rVV10 run on quaternary Heusler SnNiCoMn finished: formation energy = -0.1 eV/atom
BLYP run on SnZnN2 [P3m1, No. 156] finished: formation energy = 0.2 eV/atom
PET-OMat-S (machine-learned potential) run on Al2NiRu [P4/mmm, No. 123] finished: average volume per atom = 13 Å^3/atom
DFT-PBEsol run on ordered Mo0.5W0.5Te2, sheet finished: electron affinity (EA) = 3.7 eV
DFT-PBEsol run on Cu2SrO3 [Cmmm, No. 65], (010) plane strained biaxially by -1.2% finished: average volume per atom = 13 Å^3/atom
DFT-PBEsol run on Al5Cu [P-3m1, No. 164] finished: average volume per atom = 15 Å^3/atom
PET-MAD-S 1.6 (machine-learned potential) run on Ti2HfC3 [C2/m, No. 12] finished: formation energy = -1.1 eV/atom
DFT-PBE run on ordered IrPdGe0.5Si0.5 [P3m1, No. 156] finished: average volume per atom = 15 Å^3/atom
DFT (LDA) run on HfZr3O8 [Pm], -1.2% biaxial strain in the (001) plane (remark: doubtful) finished: me* = 1.88 m₀
PET-OMAD-S (machine-learned potential) run on SnMgN2 [P3m1, No. 156], under 10 GPa finished: lowest optical phonon frequency at Γ (imaginary shown as negative) = 119.0 cm^-1
DFT-PBE run on Ti2Hf2Mn2Si5 [Ibam, No. 72] finished: a = 7.817 Å, b lattice parameter = 16.54 Å, unit-cell parameter c = 5.086 Å
PBE+D3(BJ) run on MgCaAsI [Pmm2, No. 25], (001) plane strained biaxially by +1% (remark: without LO-TO splitting) finished: highest Γ-point phonon frequency = 329 cm^-1
DFT-PBEsol run on SrCo2Ge2 [I4/mmm] finished: electronic DOS in a window of about ±0.2 eV centered on the Fermi energy = 0.460 states/eV per atom, direction-averaged ωp = 3.489 eV, Drude plasma frequency for light polarized in the basal plane = 3.101 eV, Drude plasma frequency for light polarized along c = 4.156 eV, bulk resistivity × MFP, directional mean = 19.17 10⁻¹⁶ Ω m², ρλ figure of merit for basal-plane transport = 21.05 10⁻¹⁶ Ω m²
DFT-PBE run on Zn2CuNi [Pmmm, No. 47], (010) plane strained biaxially by +1.2% finished: electronic DOS in a window of about ±0.2 eV centered on the Fermi energy = 0.409 states/eV per atom, average electron speed at the Fermi level = 6.649 10⁵ m/s, E(ε) − E(0) = 0.855 meV/atom, ⟨σ∥⟩ (tension positive) = 0.853 GPa
HSE06@PBE run on CdSnO2 [P4mm] finished: calculated band-gap energy = 1.1 eV
rigid-ion Morse (force field) run on ZrTiO4 [I-4m2], +0.5% uniaxial strain along [110] finished: average volume per atom = 13 Å^3/atom
GW (G0W0@PBE) run on ScNbO4 [P21] finished: calculated band-gap energy = 4.0 eV; vs expt.: ScNbO4 (monoclinic wolframite-type, P2/c): band gap 4.8 eV (powder, UV-vis diffuse reflectance)
DFT (LDA) run on ordered GaP0.5Sb0.5 [Ima2, No. 46] finished: calculated band-gap energy = 0.0 eV
PET-OMat-S+D3(BJ) (machine-learned potential) run on Sr2CaGa3Sn3H3 [R3], on the lattice of Sr2CaGa3Ge3H3 finished: lowest optical phonon frequency at Γ (imaginary shown as negative) = 74.64 cm^-1
DFT-PBEsol run on HfNb2N3 [P-3m1] finished: electronic DOS in a window of about ±0.2 eV centered on the Fermi energy = 0.415 states/eV per atom
DFT-r2SCAN run on AuLaBaSi3 [Amm2, No. 38] finished: formation energy = -0.7 eV/atom
DFT-PBE run on Al2PdCd [Fm-3m, No. 225] finished: average volume per atom = 17 Å^3/atom
PET-OMAD-S (machine-learned potential) run on GaIn2P2As [P3m1, No. 156], +3% (10-10) biaxial strain, out-of-plane dimension fixed finished: E(ε) − E(0) = 19.58 meV/atom, ⟨σ∥⟩ (tension positive) = 3.989 GPa
PET-MAD-S 1.6 (machine-learned potential) run on Al [Im-3m] (remark: doubtful: the cell is unstable against strain in DFT) finished: second-order elastic constant C11 = 55.80 GPa, second-order elastic constant C12 = 96.65 GPa, second-order elastic constant C44 = 54.14 GPa